Computed values

InGa2BSb3P (Cm), -1% biaxial strain in the (010) plane
functional: r2SCAN+D3(BJ)-ATM
energy relative to the unstrained cell: 2.027 meV/atom
mean in-plane stress, positive in tension: -1.306 GPa

Zr3Pt4Sb4 (I-42m)
functional: GGA-PBEsol
lowest optical phonon at the zone centre (negative if imaginary): 90.04 cm⁻¹
mean electronic relative permittivity: 17.18
mean lattice thermal conductivity at 300 K: 8.570 W/(m K)
lattice thermal conductivity across the c axis at 300 K: 8.797 W/(m K)
lattice thermal conductivity along the c axis at 300 K: 8.115 W/(m K)
mean lattice thermal conductivity at 300 K with a single isotope of each element: 8.651 W/(m K)

rhombohedral Cd4SnSe3Te2 (R3m)
functional: GGA-PBEsol
density of states within about 0.2 eV of the Fermi level: 0.195 states/eV per atom

trigonal RbAgZrF6 (P312)
functional: PBE0+SOC
calculated smallest direct gap: 6.093 eV

Li3ClI2 (Imm2), +1.5% biaxial strain in the (001) plane
functional: HSE06+BSE
refractive index at 589 nm with excitons: 1.983

orthorhombic In3Ga2P4As (Imm2), -1.5% biaxial strain in the (001) plane, other dimensions held
functional: GGA-PBEsol
lowest optical phonon at the zone centre (negative if imaginary): 46.61 cm⁻¹

tetragonal SrCuSbF (P4/nmm)
functional: PET-MAD-S 1.6 (machine-learned potential)
volume: 20.6 Å³/atom

B2 TiCo (Pm-3m), +2% biaxial strain in the (110) plane
functional: GGA-PBEsol
density of states within about 0.2 eV of the Fermi level: 1.073 states/eV per atom
mean Fermi velocity: 3.136 10⁵ m/s
spin polarisation near the Fermi level: 19.29 %
largest spin moment on one atom: 0.833 μB
energy relative to the unstrained cell: 8.548 meV/atom
mean in-plane stress, positive in tension: 5.097 GPa

AgInAt4 (I-4), -1.6% biaxial strain in the (001) plane
functional: HSE
calculated band gap: 2.09 eV

rhombohedral V2WB6 (R-3m)
functional: r²SCAN
formation energy: -0.55 eV/atom

monoclinic Rb2LuSbTe4 (P2/m)
functional: PET-MAD-S 1.6 (machine-learned potential)
volume: 36.9 Å³/atom

orthorhombic Mg4Te2SSe (Pmm2)
functional: GGA-PBEsol
volume: 28.5 Å³/atom

tetragonal AlNbO4 (I-4m2), started as I-4m2
functional: SCAN+rVV10
remark: doubtful
electron effective mass: 0.57 m_e

rhombohedral Ba2YSbO6 (R-3)
functional: LDA
volume: 14.4 Å³/atom

monoclinic ordered In0.5Ga0.5S (Cm)
functional: PET-OMAD-S+D3(BJ) (machine-learned potential)
remark: doubtful: it relaxed to a cell whose proportions differ from the given one's by over 8%
formation energy: -0.65 eV/atom

Sc2PC (R-3m)
functional: optB88-vdW
formation energy: -0.97 eV/atom

tetragonal RhCdAuZn3 (I4/mmm)
functional: HISS
density of states within about 0.4 eV of the Fermi level: 0.202 states/eV per atom
energy of mixing from RhAu2Zn3 and RhCd2Zn3 in the P4/mmm structure: -27.02 meV/atom

TiInSeS (R3m)
functional: r²SCAN
density: 5.124 g/cm³
mean distance to the nearest neighbour: 2.681 Å
lattice constant a: 3.472 Å
lattice constant c: 25.49 Å
mean distance from the Ti site to its 6 nearest neighbours: 2.498 Å

Ga2AlN3 (P3m1), at 10 GPa
functional: QSGW
calculated band gap: 4.91 eV
measured: Ga2AlN3 (alloy, P63mc): band gap 4.09 eV (film, photoluminescence peak)

rhombohedral CsRbS (R-3m)
functional: RPA@r2SCAN
remark: doubtful: it includes the strain energy of another functional's geometry
formation energy: -1.29 eV/atom

trigonal CsNaMg2Sb2 (P-3m1)
functional: GGA-PBEsol
formation energy: -0.51 eV/atom

tetragonal ordered Cs0.5K1.5S (P-4m2)
functional: PET-MAD-S 1.6 (machine-learned potential)
remark: without LO-TO splitting
highest zone-center phonon: 183 cm-1

ThCr2Si2-type LaCo2P2 (I4/mmm), at 4 GPa
functional: r²SCAN
magnetic moment: 0.25 μB/atom
measured: LaCo2P2 (I4/mmm): net moment 0.184 μB/atom (at 2 K, from Arrott plots of the magnetisation, on a single crystal)

cubic CaAlAg4 (F-43m)
functional: GGA-PBEsol
density of states within about 0.2 eV of the Fermi level: 0.479 states/eV per atom
shear modulus (Hill average): 25.47 GPa
Young's modulus (Hill average): 69.48 GPa
elastic constant C11: 110.1 GPa
elastic constant C12: 72.68 GPa
elastic constant C44: 31.29 GPa